First-principles data

formula & symmetry & case & functional & remark & atomic volume [Å^3/atom] & measured \\
\hline
Te₂Se & P6₃mc, no. 186 & +1.5% uniaxial strain along [0001] & MACE-MPA-0+D3(BJ) (machine-learned potential) & doubtful: it relaxed to a cell whose proportions differ from the given one's by over 8% & 29 & - \\
C₂N₂Se & Cmce, no. 64 & at 4 GPa & rVV10 & - & 17 & C2N2Se (Pbca) at ambient pressure: volume = 18.94 Å³/atom (200 K, diffraction) \\
Ir4HgGa3 & P4/mmm & - & DFT-PBEsol & - & 15 & - \\
YRhC & P4₂/mmc, no. 131 & - & HSE12s & - & 16 & - \\
C₆H₁₂O₂ & P1̄, no. 2 & - & HSE06+D3(BJ) & - & 9 & volume = 8.85 Å³/atom (150 K, diffraction) \\
Pb₄BiSbBr₂ & P2/m, no. 10 & - & DFT-PBEsol & - & 33 & - \\
Y₃Ru₂Al & P4/mmm, no. 123 & - & PET-OMat-S (machine-learned potential) & - & 21 & - \\
C₂₈H₂₂O₂S₄ & P2₁/c, no. 14 & at 1 GPa & rVV10 & - & 10 & C28H22O2S4 (P21/c) at ambient pressure: volume = 10.96 Å³/atom (173 K, diffraction) \\
YOI & R3̄m, no. 166 & -1.2% biaxial strain in the (0001) plane & rev-vdW-DF2 & - & 23 & - \\
Ta₃Nb₂CrC₆ & P3m1, no. 156 & - & DFT-PBEsol & - & 11 & - \\
Pd8Al & I4/mmm & - & GFN1-xTB (tight binding) & - & 15 & - \\
ZrTa₂Fe₃ & P4/mmm, no. 123 & no spin & DFT-r2SCAN & - & 15 & - \\
LaAuO₂ & Pnnm, no. 58 & - & DFT-PBEsol & - & 17 & - \\
Pt₅CdSi & P4/mmm, no. 123 & - & r2SCAN+SOC & - & 16 & - \\
Ti₂CoRuSi₂ & R3m, no. 160 & - & DFT-HSE06 & - & 15 & - \\
ordered MgSb₀.₅As₁.₅ & Cmc2₁, no. 36 & - & PBEsol+D3(BJ) & - & 27 & - \\